Simulation summary

According to HSE12s, HfMnPd6 (space group P4/mmm, tetragonal) has a magnetization M of 0.6 μB per atom.
According to HSEsol, Ba2AgCd4Al3 (space group P-4m2, tetragonal) has a calculated band gap of 0.0 eV.
At the GFN1-xTB (tight binding) level, Ge2Si2C (space group Imm2, orthorhombic) (-1.2% biaxial strain parallel to (100)) shows a mean atomic volume of 18 Å³ per atom.
According to r²SCAN, Ta2VW3 (space group P4/mmm, tetragonal) has a D(E) averaged from about 0.2 eV below to about 0.2 eV above E_F of 0.783 states/eV per atom.
Experimentally, unstrained CaAl2S4 (Fddd) has a band gap of 4.63 eV (single crystal, 300 K, optical energy gap). At the HSEsol level, CaAl2S4 (space group I422) (-0.8% uniaxial strain along [100]) shows a calculated lowest direct bandgap of 4.646 eV.
At the MACE-MPA-0+D3(BJ) (machine-learned potential) level, tetragonal CsAuBr3 perovskite shows a mean atomic volume of 35 Å³ per atom.
According to r²SCAN, Ti3Nb3Pt2 (space group R32, rhombohedral) has a mean atomic volume of 17 Å³ per atom.
At the MACE-MPA-0 (machine-learned potential) level, Fe4NiAl5 (space group P4/mmm) shows a formation energy per atom of -0.4 eV per atom.